Computed values

compound  symmetry  case  theory  atomic volume [Å³ per atom]  measured
MnCrF5  C2/c, No. 15  -  PBE+U  14  volume 13.26 Å³/atom (diffraction)
pyrite-type zinc diselenide  -  -  PET-OMat-S (machine-learned potential)  22  -
Ge2Si3  C2/m  -  Tersoff (force field)  21  -
β-silicon nitride  -  (11-20)-plane biaxial strain: +1%  PBEsol  11  unstrained Si3N4 (P63/m): volume 10.40 Å³/atom (295 K, diffraction)
zinc-blende indium phosphide  F-43m, No. 216  -  PBE  26  volume 25.03 Å³/atom (diffraction)
Li2NbBiO6  R3, No. 146  R3-ordered, unlike-pair fraction 23%  PBEsol  12  -
MgZnGe2O4  Pm, No. 6  Pm-ordered, unlike-pair fraction 50%  r²SCAN  14  -
D022 MoAl3  -  -  PBE  15  MoAl3 (Cm): volume 15.11 Å³/atom (diffraction)
W2S3Se  Pmm2, No. 25  -  PET-OMAD-S+D3(BJ) (machine-learned potential)  17  -
Hf2N2O  I4/mmm, No. 139  -  SevenNet-l3i5 (machine-learned potential)  17  -
silica  P6_522, No. 179  uniaxial [0001] strain of -0.75%  PBE  18  unstrained SiO2 (P3221): volume 12.55 Å³/atom (diffraction)
vacancy-ordered double perovskite cesium tin(IV) iodide  -  uniaxial [001] strain of +2%  PBE  49  unstrained Cs2SnI6 (Fm-3m): volume 43.67 Å³/atom (293 K, diffraction)